Benchmark for Sc(NH3)Cl3 (P-1)

Volume
- calculated, DFT-r2SCAN: 17.46 Å³/atom
- calculated, r2SCAN+rVV10: 16.55 Å³/atom
- measured: 17.13 Å³/atom (diffraction)